Task: estimate the HSEsol result for CsCeCdSe3 in No. 63.
Answer: formation energy -1.6 eV atom⁻¹

Q: What does PBE+D3 give for ordered In0.5Al0.5P in No. 122?
A: The formation energy is -0.4 eV atom⁻¹.

As measured, UN (Fm-3m) has a = 4.88 Å (face-centred cubic).
Q: What does PBE+D3 give for UN in Fm-3m?
A: The unit-cell parameter a is 4.829 Å.

Experimentally, La2O3 (P-3m1) has a = 3.938, c = 6.136 Å (hexagonal, precipitate in Ti alloy).
Q: What does HSEsol give for hexagonal La2O3 in P-3m1?
A: The unit-cell parameter a is 3.897 Å and the unit-cell edge length c is 6.047 Å.

In the lab, NbC (Fm-3m) shows a zone-centre TO phonon of 17 THz, or 567 cm⁻¹ (zone-centre optical mode, TO and LO not distinguished).
Task: estimate the AM05 result for rocksalt NbC in No. 225.
Answer: long-wavelength transverse optical (TO) phonon frequency 545 1/cm

In experiments on NdScO3 (Pnma), the static permittivity is 27 (perovskite, polycrystal).
Task: estimate the r2SCANh result for orthorhombic perovskite NdScO3.
Answer: static dielectric constant 23

Q: What does revPBE give for CsBa2SnS4Cl in No. 14?
A: The formation energy is -1.5 eV atom⁻¹.

In experiments on PtS2 (P-3m1), the volume is 18.26 Å³/atom (diffraction).
Q: What does HSE06 hybrid DFT give for 1T-PtS2 in No. 164 (remark: it relaxed far from the starting structure)?
A: The V/N is 23 Å3/atom.

Experiment gives KBr (Fm-3m) a = 6.59 Å (rock salt, single crystal, X-ray diffraction).
Q: What does revPBE give for rocksalt KBr in No. 225?
A: The unit-cell parameter a is 6.892 Å.

In experiments on Ca(OH)2 (P-3m1), the bulk modulus is 32.4 GPa (trigonal portlandite (brucite group), single crystal, Brillouin spectroscopy).
Task: estimate the HSE06+D3 result for Ca(OH)2 in No. 164.
Answer: bulk modulus B0 42 GPa

Experimentally, Dy2S3 (Pnma) has a band gap of 1.77 eV (orthorhombic).
Q: What does an optimally tuned hybrid give for alpha-Dy2S3 (at the r2SCAN geometry) (remark: 4f levels left out)?
A: The calculated energy gap is 1.8 eV.

When PtSb2 (Pa-3) is measured, the band gap is 0.1 eV (pyrite, indirect, optical absorption).
Q: What does BLYP give for pyrite-type PtSb2 in Pa-3?
A: The calculated energy gap is 0.0 eV.

Experiment gives Cu3SbSe3 (Pnma) a volume of 20.70 Å³/atom (diffraction).
Task: estimate the DFT (PBEsol) result for bytízite (Cu3SbSe3).
Answer: V/N 20 Å3/atom

As measured, FeSe2 (Pnnm) has a formation enthalpy of -109 kJ/mol (give or take 0.052, at 298 K).
Task: estimate the revTPSS result for marcasite-type FeSe2 in No. 58.
Answer: formation energy -0.4 eV atom⁻¹

Q: What does vdW-DF2 give for GdPt in No. 62?
A: The local spin moment on Gd is 6.92 μB.

Q: What does rev-vdW-DF2 give for C15 Laves phase TaV2?
A: The elastic stiffness c33 is 260 GPa, the elastic stiffness c44 is 29.9 GPa and the elastic stiffness c66 is 29.9 GPa.